Simulation summary

Measurements on Hf (P63/mmc) find a volume of 22.35 Å³/atom (diffraction). SevenNet-0 (machine-learned potential) predicts that Hf [Im3̄m] has a mean atomic volume of 22.2 Å3/atom.

rev-vdW-DF2 predicts that an As_Si center in Sc₄Si₃ [I4̄3d] (1 out of 12) (remark: doubtful: it includes the strain energy of another functional's geometry) has an energy of substitution of -1.25 eV.